Simulation summary

We ran r2SCAN+U on Cu5FeRh6O13 (P3m1) and found that its atomic volume is 11.7 Å3/atom.
When AuF2Sb (C2/m) is calculated with r2SCAN+rVV10, the ρ is 7.99 g cm⁻³, the energy relative to the most stable decomposition products is 292 meV per atom and the crystal binding energy relative to isolated atoms is 3.48 eV/atom.
When Cr2HoO5 (P2_1/c) is calculated with r2SCAN+U, the ρ is 6.67 g cm⁻³.
We ran r2SCAN+U on CrF6O3RuTc (P3c1) and found that its magnetic moment per atom is 0.00 Bohr magnetons per atom.
When SrCd2O3 (C2/m) is calculated with hybrid DFT (HSE06), the theoretical band-gap energy is 2.33 eV.
We ran r2SCAN+rVV10 on CoMgTe3 (Pmn2_1) and found that its E_f is -0.47 eV/atom.
We ran DFT (r2SCAN) on Hf2O3 (P42/nmc) and found that its ρ is 12.25 g cm⁻³, its energy relative to the most stable decomposition products is 110 meV per atom, its crystal binding energy relative to isolated atoms is 7.57 eV/atom and its DOS(E_F) is 0.16 per eV per atom.
We ran hybrid DFT (HSE06) on CdCu2Se3SiTe (Cm) and found that its theoretical smallest direct gap is 1.38 eV and its bandgap calculated with spin–orbit coupling (SOC) is 1.26 eV.
We ran r2SCAN+rVV10 on CaCrSb (P4/nmm) and found that its largest site-resolved magnetic moment is 3.83 μB, its magnetisation μ_0M is 0.00 T and its FM stabilisation energy against the most favourable competing order is -426 meV per magnetic atom.
When FeCoGa2 (P4/mmm) is calculated with DFT (r2SCAN), the atomic volume is 12.2 Å3/atom.
When Na2TcPb (P-6m2) is calculated with DFT (r2SCAN), the atomic volume is 25.0 Å3/atom.
When MoPtS4 (Pm) is calculated with r2SCAN+rVV10, the ρ is 6.07 g cm⁻³, the energy relative to the most stable decomposition products is 131 meV per atom and the crystal binding energy relative to isolated atoms is 4.66 eV/atom.
When CuHfMoS4 (Imma) is calculated with hybrid DFT (HSE06), the theoretical band-gap energy is 1.14 eV.
When BeSe3Zn2 (P3_1) (substrate: Si(111)) is calculated with r2SCAN+rVV10, the misfit strain for the best simple lattice match to Si(111) is 0.8 %, the misfit strain for the best symmetry-preserving match to Si(111) is 0.8 %, the lattice mismatch strain with Si(111) for the best simple match that retains symmetry is 0.8 % and the minimum coincidence cell area A_min on Si(111) (misfit ≤ 2%) is 38 Å².
When GaHfN (P3m1) is calculated with DFT (r2SCAN), the atomic volume is 14.3 Å3/atom.
We ran DFT (r2SCAN) on L21 Co2GeZn and found that its B_0 is 187 GPa.
We ran DFT (r2SCAN) on Ge3MoO9 (P1) and found that its B_0 is 76 GPa.
We ran DFT (r2SCAN) on Cu4Nb3WO12 (R-3) and found that its magnetic moment per atom is 0.00 Bohr magnetons per atom.
When Mn3NRu (Pm-3m) is calculated with DFT (r2SCAN), the largest site-resolved magnetic moment is 3.05 μB, the magnetisation μ_0M is 0.00 T, the magnitude of the spin polarization at the Fermi level is 0.00 % and the FM stabilisation energy against the most favourable competing order is -204 meV per magnetic atom.
We ran r2SCAN+rVV10 on Ga3Se4 (P2) and found that its ρ is 4.91 g cm⁻³, its energy relative to the most stable decomposition products is 83 meV per atom and its crystal binding energy relative to isolated atoms is 3.45 eV/atom.
When CRu4 (P-3m1) is calculated with DFT (r2SCAN), the energy relative to the most stable decomposition products is 78 meV per atom.
We ran DFT (PBEsol) on V6CSb2Te2 (R-3m) and found that its B_0 is 125 GPa.
When CFe2Mo3Si (Fd-3m) is calculated with DFT (r2SCAN), the atomic volume is 12.3 Å3/atom.
Measurements on As2BaFe2 (I4/mmm) find a volume of 20.43 Å³/atom (293 K, diffraction). When As2BaFe2 (I4/mmm) is calculated with DFT (r2SCAN), the atomic volume is 21.5 Å3/atom.
When FeNbO2F4 (C2/c) is calculated with r2SCAN+U+rVV10, the atomic volume is 13.1 Å3/atom.
When Cu3O4Zn (Fm-3m) is calculated with DFT (r2SCAN), the magnetic moment per atom is 0.12 Bohr magnetons per atom.
We ran r2SCAN+rVV10 on CuO4Sc2 (C2/c) and found that its magnetic moment per atom is 0.00 Bohr magnetons per atom.
We ran PET-MAD, harmonic, on a structure that the potential relaxed and DFT didn't on GeRh2Y3 (Cmcm) and found that its minimum optical mode frequency at Γ from a machine-learning force field (MLFF, imaginary modes negative) is 41 1/cm, its maximum phonon frequency at Γ from a machine-learned interatomic potential (no NAC) is 208 1/cm, its MLIP-predicted frequency of the softest cell-doubling mode (negative for an unstable mode) is 21 1/cm, its most negative phonon frequency (MLIP, 0 if no imaginary modes) is 0 1/cm, its phonon ω_max (MLIP) is 215 1/cm and its average vibrational frequency calculated with a machine-learned force field is 125 1/cm.
When Tb3FeCr2Te4 (P4mm) is calculated with DFT (r2SCAN), the atomic volume is 24.4 Å3/atom.
We ran DFT (r2SCAN) on K3Ni3GeTa3O17 (P3m1) and found that its modulus of rigidity is 117 GPa and its modulus of elasticity in tension is 293 GPa.
When PtMoO5 (P21/c) is calculated with r2SCAN+rVV10, the ρ is 7.64 g cm⁻³, the energy relative to the most stable decomposition products is 55 meV per atom, the crystal binding energy relative to isolated atoms is 5.20 eV/atom and the DOS(E_F) is 0.09 per eV per atom.
When As2Ba2Co (Ibam) is calculated with DFT (r2SCAN), the B_0 is 40 GPa.